[r²SCAN+U+rVV10] Al2TiI2Br6 (space group C2/m): electron effective mass at 16° from [101] = 19 m_e
[r2SCAN] zinc diarsenide (space group I4122): electron DOS mass mde = 0.24 m_e, effective density of states in the conduction band at 300 K = 3e+18 cm^-3, ΔE to next CB = 1.82 eV, hole effective mass mh* = 0.29 m_e, hole DOS mass mdh = 0.28 m_e, hole effective density of states (Nv) at 300 K = 3.8e+18 cm^-3 [experiment: ZnAs2 (P21/c): hole mass 0.89 m_e (analysis of exciton-polariton optical spectra)]
[r2SCAN] RhSnSbO6 (space group P42nm): shortest Sb–O bond length = 1.99 Å, shortest Rh–O bond length = 2.03 Å, shortest Sn–O bond length = 2.05 Å
[r2SCAN] MgMnSnS4 (space group Imma): N_3d(EF) of Mn in states/(eV·Mn atom) = 0.18, N_5s(EF) of Sn in states/(eV·Sn atom) = 0.049, N_5p(EF) of Sn in states/(eV·Sn atom) = 0.003, N_3p(EF) of S in states/(eV·S atom) = 0.11